Simulation summary

## Y₄CaBaO₈ [F-43m, cubic]
BEEF-vdW results
bulk modulus: 103 GPa

## Sn₂ZrS₃Se₃ [P3m1, trigonal], +0.75% uniaxial strain along [11-20]
GW (G₀W₀@r2SCAN) results
calculated band gap: 1.4 eV

## ZrHf₃C₄ [P-6m2, hexagonal]
PET-MAD-S 1.6 (machine-learned potential) results
energy of formation: -0.9 eV per atom

## chalcopyrite ZnSnP2 [I-42d], +1% biaxial strain in the (001) plane
DFT (PBEsol) results
strain normal to the (001) plane: -0.995 %

## aluminium monosulfide (AlS) [P6₃/mmc, hexagonal], at 6 GPa
HSE06+D3 results
calculated smallest direct gap: 2.999 eV

## lithium niobite (LiNbO₂) [P6₃/mmc, hexagonal]
r2SCAN meta-GGA results
lattice constant a: 2.903 Å
lattice constant c: 10.42 Å
density: 5.760 g/cm³
mean distance to the nearest neighbour: 2.116 Å
shortest distance from Nb to its first shell of neighbours: 2.136 Å
longest distance from Nb to its first shell of neighbours: 2.136 Å
expt.: a = 2.9, c = 10.46 Å (experimental value quoted from earlier work)

## SnHgAg₂Se₄ [I-42m, tetragonal]
SevenNet-l3i5 (machine-learned potential) results
lowest optical phonon at the zone centre (negative if imaginary): 25.07 cm⁻¹

## cadmium(II) telluride (CdTe) [R3m, rhombohedral]
DFT (PBEsol) results
lowest optical phonon at the zone centre (negative if imaginary): 23.75 cm⁻¹

## LuAgO2 [P63/mmc]
DFT (PBEsol) results
calculated band gap: 2.2 eV

## VCo3 [Pm-3m]
DFT-LDA results
remark: without LO-TO splitting
top optical phonon: 287 cm⁻¹

## Ga₃AlS₆ [P1, triclinic]
DFT (PBEsol) results
energy of formation: -0.8 eV per atom

## Sn₈Ni₂AuPd [I4/mmm, tetragonal]
PET-OMat-S (machine-learned potential) results
bulk modulus: 70 GPa